Calculated properties

According to rev-vdW-DF2, BN (#187) (starting prototype: WC) has a cell volume per atom of 6 Å^3/atom. As measured, BN (F-43m) has a volume of 5.91 Å³/atom (diffraction).
According to PBE+D3(BJ), CdCl2 (#166) (under biaxial strain of -1.2% in the (0001) plane) has a cell volume per atom of 25 Å^3/atom. Measurements on unstrained CdCl2 (R-3m) find a volume of 24.94 Å³/atom (diffraction).
According to optB86b-vdW, rock-salt SrSe (Fm-3m) (+1.5% uniaxial strain along [001], other dimensions held) has a harmonic mean of the directional hole effective masses of 0.423 m₀, an energy difference ΔE with respect to the unstrained lattice of 2.067 meV atom⁻¹ and a uniaxial stress σ (positive in tension) of 1.476 GPa.
At the DFT-PBEsol level, cubic BAs (under biaxial strain of +2% in the (001) plane) shows a me* of 0.30 m₀.
According to DFT-PBEsol, KLi3 (Fm-3m) has a cell volume per atom of 32 Å^3/atom.
At the optB88-vdW level, Hf3ZrN4 (P-6m2) shows a ΔHf of -1.9 eV per atom.
At the DFT-PBEsol level, zinc-blende ZnS (under biaxial strain of +0.8% in the (001) plane) shows a cell volume per atom of 19 Å^3/atom. When unstrained ZnS (F-43m) is measured, the volume is 19.78 Å³/atom (diffraction).
According to DFT-PBE, Zn2STe (#156) (under biaxial strain of +2% in the (0001) plane) has an energy difference ΔE with respect to the unstrained lattice of 5.722 meV atom⁻¹ and an average in-plane stress (tensile positive) of 2.023 GPa.
At the DFT-PBEsol level, fluorite-type SrCl2 (#225) (uniaxial [111] strain of -1.5%) shows a cell volume per atom of 27 Å^3/atom. Measurements on unstrained SrCl2 (Fm-3m) find a volume of 28.30 Å³/atom (diffraction).
At the Stillinger-Weber (force field) level, wurtzite CdS (#186) shows a modulus of rigidity (Hill average) of 41.72 GPa, a polycrystalline Young's modulus (Hill) of 101.9 GPa, a C11 of 118.8 GPa, a C12 of 34.38 GPa, a C13 of 30.00 GPa and a C33 of 123.2 GPa. Measurements on it find a shear modulus of 15 GPa, a Young's modulus of 42 GPa (hexagonal, polycrystal, 293 K), a C11 of 84.3 GPa (wurtzite), a C12 of 58.1 GPa (wurtzite, 300 K), a C13 of 46.3 GPa (wurtzite) and a C33 of 93.97 GPa (quoted from Bolef et al.).
At the DFT (r2SCAN) level, Ga4Sr (#139) shows a cell volume per atom of 21 Å^3/atom. In experiments on it, the volume is 21.22 Å³/atom (120 K, diffraction).
At the DFT-PBEsol level, RuTaGe (#129) shows a K0 of 202 GPa.